Task: estimate the r2SCAN result for K2LiCu2S3 (Amm2).
Answer: V/N 24.4 Å³ per atom

Task: estimate the r2SCAN+rVV10 result for Mg2SbN3 (Cmcm).
Answer: V/N 12.6 Å³ per atom

Q: What does r2SCAN+U give for ULi4O5 (I4/m)?
A: The V/N is 9.9 Å³ per atom.

Task: estimate the r2SCAN result for TiGa2ZnN4 (P21).
Answer: V/N 11.7 Å³ per atom

Task: estimate the r2SCAN+rVV10 result for Zn2Ca2Cs2Te7 (C2/m).
Answer: V/N 35.1 Å³ per atom

Q: What does r2SCAN+D3 give for barium diazenide (C2/c)?
A: The V/N is 18.2 Å³ per atom.
Experiment gives BaN2 (C2/c) a volume of 18.39 Å³/atom (295 K, diffraction).

Task: estimate the r2SCAN result for BiAuSr (P63mc).
Answer: V/N 29.9 Å³ per atom
Experimentally, BiAuSr (P63/mmc) has a volume of 28.80 Å³/atom (diffraction).

Task: estimate the r2SCAN result for CdCu2Zr (Fm-3m).
Answer: V/N 16.0 Å³ per atom

Task: estimate the r2SCAN result for GaCd5Pd2 (I4/mcm).
Answer: V/N 18.8 Å³ per atom

Task: estimate the r2SCAN result for GaMgSi (P4/nmm).
Answer: V/N 18.8 Å³ per atom

Q: What does r2SCAN give for Sr2SeO6Te (P21/m)?
A: The V/N is 16.1 Å³ per atom.

Q: What does r2SCAN give for RuCoPaLa4 (Cc)?
A: The V/N is 28.2 Å³ per atom.

Q: What does r2SCAN+rVV10 give for thallous tungstate (P-3m1)?
A: The V/N is 19.2 Å³ per atom.

Task: estimate the r2SCAN result for Na3BN2 (I4/mmm).
Answer: V/N 14.0 Å³ per atom
Measurements on Na3BN2 (P21/c) find a volume of 13.87 Å³/atom (diffraction).

Task: estimate the r2SCAN result for ZrCuNaS3 (Cmcm).
Answer: V/N 19.6 Å³ per atom

Task: estimate the PBEsol result for AlPt2Ca2 (C2/c).
Answer: V/N 20.9 Å³ per atom